First-principles data

## AsNbO4 (Cmc21)
EV93 results
mean electron mass: 1.92 m_e

## TiNbGa2 (P4/mmm)
DFT (PBEsol) results
lowest optical phonon at the zone centre (negative if imaginary): 159.1 cm⁻¹
resistivity from phonons at 300 K (in the basal plane): 17.31 μΩ cm
resistivity from phonons at 300 K (along c): 18.79 μΩ cm
electron-phonon coupling constant λ: 0.450
electrons' mean free path at 300 K: 7.407 nm

## Nb2CSi (P63/mmc)
DFT (r2SCAN) results
density: 6.738 g/cm³
mean distance to the nearest neighbour: 2.325 Å
lattice constant a: 3.230 Å
lattice constant c: 12.33 Å
mean distance from the Nb site to its 3 nearest neighbours: 2.216 Å

## Nb3RuCN3 (Pm)
DFT (r2SCAN) results
mean distance from the Nb site to its 6 nearest neighbours: 2.221 Å

## LuAgSSe (R-3m), ε_biax = +1.5% in the (11-20) plane
DFT (PBEsol) results
energy relative to the unstrained cell: 1.896 meV/atom
mean in-plane stress, positive in tension: 0.933 GPa

## FrCdICl2 (P4/mmm)
PET-MAD-S 1.6 (machine-learned potential) results
shear modulus (Hill average): 13.10 GPa
Young's modulus (Hill average): 34.29 GPa
highest zone-centre vibration of the computed cell: 181.6 cm⁻¹
Poisson's ratio (Hill average): 0.309
longitudinal speed of sound in a polycrystal: 3.009 km/s
transverse speed of sound in a polycrystal: 1.583 km/s

## Ga4P2AsSb (I-4)
DFT (LDA) results
energy of formation: -0.29 eV/atom

## KLi2VSe4 (I-42m)
hybrid DFT (HSE06) results
calculated band gap: 1.90 eV

## W3Si2Ge4 (C2)
SG4 results
energy of formation: -0.14 eV/atom

## AuAg5 (P-62m)
AM05 results
energy of formation: -0.02 eV/atom

## NbSe4 (P4/mcc)
DFT (r2SCAN) results
lattice constant a: 5.958 Å
lattice constant c: 6.452 Å
density: 5.927 g/cm³
mean distance to the nearest neighbour: 2.559 Å

## GaAlPSb (P-4m2)
PET-MAD-S 1.6+D3(BJ) (machine-learned potential) results
shear modulus (Hill average): 36.28 GPa
Young's modulus (Hill average): 91.69 GPa
elastic constant C11: 120.3 GPa
elastic constant C12: 25.34 GPa
elastic constant C13: 47.61 GPa
elastic constant C33: 100.3 GPa

## Mg3HgO4 (C2/m)
optB88-vdW results
volume: 10.9 Å³/atom

## FeC2N2S2 (C2/m), +1.5% strain along the [100] axis, no transverse cell relaxation
rVV10 results
remark: not the ground state
calculated band gap: 0.00 eV
measured: unstrained FeC2N2S2 (C2/m): band gap = 3.2 eV (powder, diffuse reflectance)

## Pb2GaNbO6 (P4/mmm)
DFT (PBEsol) results
bulk modulus: 179 GPa

## HfPt2Se5Te (P3m1)
HISS results
calculated band gap: 0.46 eV